| crystal | space group | system | method | remark | result | experimental value |
|---|---|---|---|---|---|---|
| Sr2NiMoO6 | I4/m | Cu substituting for Ni, 1 in 4 | B3LYP | - | calculated width of the largest electronic gap close to E$_F$ 2.265 eV; calculated gap between the highest occupied and lowest unoccupied levels 2.265 eV; total spin magnetic moment of the cell 6.998 Bohr magnetons; highest spin moment of any atom 1.687 Bohr magnetons | Sr2NiMoO6 (I4/m): band gap 2.1 eV (nanostructure, optical absorption) |
| TiSiO$_4$ | Cmmm, #65 | (100) slab, 12.6 Å thick | rigid-ion Morse (force field) | - | E$_{surf}$ 1.93 J/m² | - |
| Bi$_2$Sb$_2$S$_3$TeSe$_2$ | Pm, #6 | - | r2SCAN+D3(BJ) | - | formation enthalpy -0.35 eV per atom | - |
| Sb$_2$STe$_2$ | R3m, #160 | - | PBE+D3(BJ) | - | stiffness matrix element C13 27.79 GPa; stiffness matrix element C33 50.11 GPa; stiffness matrix element C44 35.89 GPa | - |
| BiSbSe$_3$ | R3m, #160 | freestanding sheet, 1-layer-thick film | PBEsol+D3 | - | energy of cleavage 0.55 J/m² | - |
| zinc-blende AlP | F-43m, #216 | neutral interstitial lithium ($\mathrm{Li_{i}}$), 32 atoms/cell | DFT-PBEsol | - | maximum atomic displacement in the host lattice 0.060 Å | - |
| Mg$_2$Bi | Amm2, #38 | (010) slab, 7.1 Å thick | DFT-PBEsol | - | average nearest-neighbour interatomic distance 3.050 Å; distance between the top and bottom atomic planes of the slab 5.063 Å; shortest nearest-neighbor distance 2.963 Å | - |
| MgSc$_2$GeO$_6$ | P2$_1$/c, #14 | (010) slab, 5.3 Å thick | DFT-r2SCAN | - | average nearest-neighbour interatomic distance 1.886 Å; distance between the top and bottom atomic planes of the slab 4.893 Å; shortest nearest-neighbor distance 1.772 Å | - |
| ZrTiSe2Te2 | Pm | sheet, 1 layer | PBE+D3(BJ) | - | work function Φ 4.94 eV | - |
| Th3B2C3 | P2/m | (110) surface, 10.4 Å film | DFT-r2SCAN | - | work function Φ 2.54 eV | - |
| BiSb | R3m | (11-20) surface, 13.3 Å film | DFT-PBE | doubtful: it includes the strain energy of another functional's geometry | E$_{surf}$ 0.31 J/m² | - |
| AgPS3 | C2/m | (010) surface, 13.5 Å film | HSE06@PBE | - | ionization potential 6.18 eV | - |
| MgZnSe$_2$ | P6$_3$mc, #186 | (10-10) slab, 3.6 Å thick | DFT (LDA) | - | ionization potential 6.20 eV | - |
| Li$_2$MgZrO$_4$ | I-4m2, #119 | (100) slab, 4.2 Å thick | MACE-MPA-0 (machine-learned potential) | - | E$_{surf}$ 0.71 J/m² | - |
| HfTi$_3$Si$_4$ | Pm, #6 | neutral silicon-site vacancy ($\mathrm{V_{Si}}$) (site 1 of 4), 32-atom supercell, elemental reference states | DFT-PBE | doubtful: it includes the strain energy of another functional's geometry | defect formation enthalpy ΔH$_f$ 2.58 eV | - |
| LiIn | Pm-3m | (110) surface, 14.2 Å film | DFT-r2SCAN | doubtful | work function Φ 3.50 eV | - |
| MoSeS | C2/m | sheet, 2 layers | DFT-r2SCAN | - | ionization potential 5.39 eV | - |
| GeSi$_4$C | P3m1, #156 | substitutional bismuth impurity at the germanium site ($\mathrm{Bi_{Ge}}$), on 1 of 4 sublattice sites | RPBE | - | DOS near E$_F$ (about ±0.4 eV) 0.177 states/eV per atom | - |
| CrB-type VB | Cmcm | (001) surface, 7.4 Å film | DFT-PBE | - | work function Φ 3.97 eV | - |
| NbSn$_2$S$_4$Se$_2$ | P3m1, #156 | neutral interstitial tin ($\mathrm{Sn_{i}}$), 36-atom supercell, elemental reference states | optB88-vdW | doubtful: it includes the strain energy of another functional's geometry | defect formation enthalpy ΔH$_f$ 1.66 eV | - |
| Co$_2$NiSi$_6$ | P-3m1, #164 | substitutional germanium impurity at the silicon site ($\mathrm{Ge_{Si}}$) (next to 4 Co), on 1 of 24 sublattice sites | DFT-r2SCAN | - | DOS near E$_F$ (about ±0.4 eV) 0.236 states/eV per atom | - |
| LiMg2Ag | Fm-3m | - | DFT-PBE | - | length of lattice vector a 6.675 Å; density ρ 3.650 g/cm³; average nearest-neighbour interatomic distance 2.890 Å; average distance d$_{avg}$ from Ag to the 8 nearest atoms 2.890 Å | - |
| HfTiSe$_4$ | Pc, #7 | (010) slab, 19.4 Å thick | DFT-PBEsol | - | E$_{surf}$ 0.97 J/m² | - |
| rutile VO$_2$ | P4$_2$/mnm, #136 | (100) slab, 11.3 Å thick | DFT-PBEsol | doubtful | spin polarization near E$_F$ 80.80 % | - |
| Mg$_4$Te$_3$S | Pm-3m, #221 | - | PET-OMAD-S (machine-learned potential) | - | V/N 23.8 Å3/atom | - |
| HfTaNbC$_3$ | Imm2, #44 | - | PET-OMAD-S (machine-learned potential) | - | V/N 11.3 Å3/atom | - |
| HgLi$_3$ | Fm-3m, #225 | (110) slab, 4.6 Å thick | DFT-PBE | - | work function Φ 3.08 eV | - |
| Ca$_3$CdF$_8$ | Pm-3m, #221 | - | DFT-PBE | - | average high-frequency dielectric constant 2.393; directionally averaged long-wavelength refractive index 1.547; Δn (n$_e$ − n$_o$) 0.000 | - |
| CaCdF$_4$ | R-3m, #166 | - | DFT-PBEsol | - | length of lattice vector a 3.814 Å; unit cell dimension c 18.77 Å; density ρ 4.813 g/cm³; average nearest-neighbour interatomic distance 2.337 Å; shortest nearest-neighbor distance 2.335 Å | - |
| Au$_3$Cd | Pm-3m, #221 | - | PET-MAD-S 1.6 (machine-learned potential) | - | formation enthalpy -0.14 eV per atom | - |
| RhCo | Pmmn, #59 | - | optB88-vdW | - | net magnetization 0.92 Bohr magnetons per atom | - |
| SnPtS$_4$ | C2/m, #12 | freestanding sheet, thickness of 3 layers | DFT-PBE | - | ionization potential 6.14 eV | - |